cubic Bi2O3 (Fd-3m, no. 227) by hybrid DFT (HSE06) -> computed Eg^dir 4.22 eV [experiment: Bi2O3 (β, tetragonal, P-421c): band gap 2.58 eV]
rhombohedral Bi6O6TeBr4 (R-3m, no. 166) by hybrid DFT (HSE06) -> computed Eg^dir 2.15 eV, density 7.38 g/cm^3, energy relative to competing phases 140 meV atom⁻¹
InGa3N4 (Cmc21) by DFT (r2SCAN) -> computed Eg^dir 1.49 eV [experiment: InGa3N4 (alloy, P63mc): band gap 2.55 eV (film, 105 nm, 295 K, optical transmission)]
GeAs2Se3 (P41212) by hybrid DFT (HSE06) -> computed Eg^dir 1.85 eV, computed band gap in the presence of spin-orbit coupling 1.56 eV
cubic ZrAuAl (F-43m, no. 216) by hybrid DFT (HSE06) -> computed Eg^dir 0.86 eV
ThMgAsN (P4/nmm) by hybrid DFT (HSE06) -> computed Eg^dir 1.76 eV
monoclinic Ac2BeO4 (P21/c, no. 14) by DFT (r2SCAN) -> computed Eg^dir 4.59 eV
orthorhombic AgInAlOF5 (Imma, no. 74) by hybrid DFT (HSE06) -> computed Eg^dir 3.08 eV
SrAc2Si2O8 (R-3m) by hybrid DFT (HSE06) -> computed Eg^dir 6.15 eV
cubic Li2MoO4 (Fd-3m, no. 227) by DFT (PBEsol) -> computed Eg^dir 3.98 eV
tetragonal Cd2TeS (I-42d, no. 122) by hybrid DFT (HSE06) -> computed Eg^dir 1.59 eV
tetragonal Be3GeAs2Te2 (P-4m2, no. 115) by hybrid DFT (HSE06) -> computed Eg^dir 1.32 eV